- In3GaP4 (indium gallium phosphide) in R3m: PET-OMat-S (machine-learned potential) mean atomic volume 25.0 Å3/atom
- Ba2AuAs (barium gold arsenide) in Fm-3m: LDA mean atomic volume 29.5 Å3/atom
- MgCu2SnSe4 (magnesium copper tin selenide) in P-42m: PET-OMat-S (machine-learned potential) mean atomic volume 24.7 Å3/atom
- Ca3BN3 in P4/mmm: rev-vdW-DF2 mean atomic volume 14.7 Å3/atom [expt.: volume 14.78 Å³/atom (diffraction)]
- indium nitride in F-43m: LDA mean atomic volume 15.0 Å3/atom [expt.: InN (P63mc): volume 15.39 Å³/atom (diffraction)]
- Li2HgSiS3Se in Cm: r2SCAN+D3(BJ)-ATM mean atomic volume 21.0 Å3/atom
- K2CaCdSb2 (potassium calcium cadmium antimonide) in P-4m2: HSE06 mean atomic volume 35.0 Å3/atom
- GaAlInBP4 in Pm: GFN1-xTB (tight binding) mean atomic volume 20.0 Å3/atom